Simulation summary

| compound | symmetry | method | volume [Å³/atom] | lab value |
|---|---|---|---|---|
| BaCaPd | Pnma, #62 | DFT-r2SCAN | 37 | - |
| KIO2F2 | Pca2_1, #29 | DFT-r2SCAN | 17 | volume = 17.53 Å³/atom (diffraction) |
| GaSiP | Cm, #8 | DFT-HSE06 | 20 | - |
| LaNi2Rh2Sn | Cmmm, #65 | DFT-r2SCAN | 17 | - |
| B2 ScAl | - | DFT-r2SCAN | 19 | - |
| Mg3Ga | I4/mmm | DFT-r2SCAN | 20 | - |
| BaMgSnSe4 | I-4, #82 | r2SCAN+rVV10 | 31 | - |
| CaMgPd2H6 | R32, #155 | DFT-PBEsol | 9 | - |
| HoAgSb2 | P4/nmm, #129 | r2SCAN+rVV10 | 24 | - |
| YSbTe4 | P4/nmm, #129 | r2SCAN+rVV10 | 30 | - |
| Hf(CN2)2 | Pn-3m, #224 | r2SCAN+rVV10 | 29 | - |
| K4BaP2Se | I4/mcm | r2SCAN+rVV10 | 31 | - |
| Cu2ZnGeSe4 | I-4, #82 | DFT-r2SCAN | 22 | Cu2ZnGeSe4 (I-42m): volume = 21.73 Å³/atom (diffraction) |
| CaAlTaO5 | C2/c | DFT-r2SCAN | 13 | CaAlTaO5 (P21/c): volume = 12.47 Å³/atom (170 K, diffraction) |
| ScTaRu2 | Fm-3m | DFT-PBEsol | 16 | - |
| Ca2AlSi3H2 | P-4m2, #115 | DFT-r2SCAN | 17 | - |